Computed values

According to PBEsol, SrLiSn in P6$_{3}$/mmc, no. 194 has a volume of 27.3 Å³ per atom.

According to SevenNet-l3i5 (machine-learned potential), LaFe$_{3}$Si$_{2}$ in P6/mmm, no. 191 has a shear modulus (Hill average) of 45.08 GPa, a Young's modulus (Hill average) of 121.8 GPa, an elastic constant C11 of 204.6 GPa, an elastic constant C12 of 124.7 GPa, an elastic constant C13 of 109.4 GPa and an elastic constant C33 of 152.5 GPa.

According to PBE, TiMoN$_{2}$ in P$\bar{6}$m2, no. 187 has a density of states within about 0.2 eV of the Fermi level of 0.576 states/eV per atom and a mean Fermi velocity of 2.697 10⁵ m/s.

At the PBE level, A15 Mo$_{3}$Ga shows a density of states within about 0.2 eV of the Fermi level of 0.474 states/eV per atom.

At the PET-OMat-S (machine-learned potential) level, Sc$_{2}$In$_{2}$AlGaN$_{6}$ in Cm, no. 8 shows a volume of 13.8 Å³ per atom.

At the GFN1-xTB (tight binding) level, ordered Si$_{0.5}$Ge$_{0.125}$Sn$_{0.375}$ in R3m, no. 160 (biaxially strained by +1.6% in the (0001) plane) shows a volume of 26.5 Å³ per atom.

At the PBE level, In$_{2}$Ga$_{2}$Al$_{3}$Sb$_{7}$ in I$\bar{4}$m2, no. 119 shows a volume of 32.2 Å³ per atom.

At the PBE level, WIr$_{3}$O$_{8}$ in R$\bar{3}$, no. 148 (biaxially strained by +2.4% in the (0001) plane) shows a density of states within about 0.4 eV of the Fermi level of 0.254 states/eV per atom.

At the revPBE level, layered perovskite rubidium lanthanum tantalate (biaxially strained by +3% in the (110) plane) shows a theoretical smallest direct gap of 2.509 eV.

At the PBEsol level, Hf$_{5}$CuSn$_{3}$ in P6$_{3}$/mcm, no. 193 (under 2 GPa pressure) shows a lattice constant a of 8.444 Å, a lattice constant c of 5.719 Å, a density of 12.34 g/cm³, a mean distance to the nearest neighbour of 2.773 Å, a shortest distance from Hf to its first shell of neighbours of 2.641 Å and a longest distance from Hf to its first shell of neighbours of 3.046 Å. As measured, Hf5CuSn3 (P63/mcm) at ambient pressure has a = 8.51 Å (X-ray powder diffraction).

According to LDA, Ge3Si3P8 in C2 has a density of states within about 0.4 eV of the Fermi level of 0.274 states/eV per atom.

At the PET-MAD-S 1.6 (machine-learned potential) level, GaBP$_{2}$ in P$\bar{4}$m2, no. 115 (remark: without LO-TO splitting) shows a top optical phonon of 687 cm⁻¹.

At the PBE+D3(BJ) level, ordered GaTe$_{0.25}$Se$_{0.5}$S$_{0.25}$ in P3m1, no. 156 (-0.5% uniaxial strain parallel to [11$\bar{2}$0]) shows a volume of 25.1 Å³ per atom.

According to PBEsol, PtPdNi$_{2}$Si$_{4}$ in Pm, no. 6 (biaxially strained by +1.6% in the (001) plane) has a longest distance from Ni to its first shell of neighbours of 2.842 Å and a strain normal to the (001) plane of -1.572 %.

At the PBE level, PtCoSi in F-43m shows an elastic constant C44 of 55.80 GPa, a Poisson's ratio (Hill average) of 0.338, a longitudinal speed of sound in a polycrystal of 5.157 km/s, a transverse speed of sound in a polycrystal of 2.552 km/s and an elastic Debye temperature of 354.4 K.

According to TPSS, Li$_{2}$CaSi in P4/mmm, no. 123 (ordered P4/mmm structure with 33% unlike-atom pairs) (remark: doubtful: it includes the strain energy of another functional's geometry) has an energy relative to the Fm-3m order of 334.3 meV/atom.